Simulation summary

In6AlPAs6 (Cm, No. 8) was studied in vdW-DF-cx (remark: doubtful: it includes the strain energy of another functional's geometry), where its heat of formation equals -0.2 eV per atom.
orthorhombic perovskite CsEuBr3 was studied in PBE+U, where its a equals 8.518 angstrom, its unit cell dimension b equals 11.90 angstrom and its c lattice constant equals 8.313 angstrom. Experiment gives CsEuBr3 (Pnma) a = 8.303, b = 11.785, c = 8.242 Å (299 K, diffraction, on the paper's own axes).
Within DFT (PBE), ordered Sn0.5Si0.5O2 (Cmmm, No. 65) (+3% shear strain between [010] and [100]) is found to have a calculated smallest direct gap of 2.188 eV.
Within DFT (PBEsol), TiPbCSn (Pmm2, No. 25) is found to have a volumetric mass density of 7.584 g/cm3, an average nearest-neighbor distance ⟨d_NN⟩ of 2.349 angstrom, an a of 3.336 angstrom, a unit cell dimension b of 3.338 angstrom, a c lattice constant of 7.585 angstrom and a mean bond length between the Pb site and its 2 nearest neighbours of 2.250 angstrom.
MnRu3Si3 (Pnma) was studied in DFT (PBE), where its maximum local spin moment equals 1.760 μ_B.
Within DFT (PBEsol), BiGaO3 (C2/m, No. 12) is found to have a mean bond length between the Bi site and its 6 nearest neighbours of 2.371 angstrom.
CoAuIn4 (R-3m) was studied in CHGNet 0.3.0 (machine-learned potential), where its V/N equals 22 Å3/atom.
Within revTPSS, L10 TiRh (-3% biaxial strain in the (110) plane, other dimensions held) is found to have a density of states N(E) averaged over approximately E_F ± 0.2 eV of 1.132 states/eV per atom, a mean Fermi velocity ⟨v_F⟩ of 3.894 10⁵ m/s, a strain energy of 44.62 meV atom⁻¹ and an average in-plane stress (σ_xx + σ_yy)/2 (tensile > 0) of -16.59 GPa.